At the r²SCAN level, the neutral Al vacancy in tetragonal AlAg2Zr3 (#123) shows a change in net magnetic moment per vacancy of 0.00 μB.
At the r²SCAN+rVV10 level, the hcp Xe(10-10) surface (#194) shows a specific surface energy of 0.08 J m-2.
According to r²SCAN, Mn3Co12Ir17B (P3m1) has a ΔH_f of -0.04 eV/atom.
At the r²SCAN+rVV10 level, Bi3Sb2Br5F10 (C2/m) shows a magnetic moment of 0.00 Bohr magnetons per atom.
At the r²SCAN level, chalcopyrite ZnSnAs2 (I-42d) shows a magnetic moment of 0.00 Bohr magnetons per atom.
According to G₀W₀@r²SCAN, Be3N2 (P63/mmc) has a computed E_g (G0W0) of 5.46 eV. In the lab, Be3N2 (Ia-3) shows a band gap of 3.8 eV (film, ellipsometry).
At the HSE06 level, PbZrO3 (Pbam) shows a computed E_gap of 3.85 eV.
At the r²SCAN level, the kyanite-type Al2GeO5(010) surface shows an ionisation energy of 7.41 eV.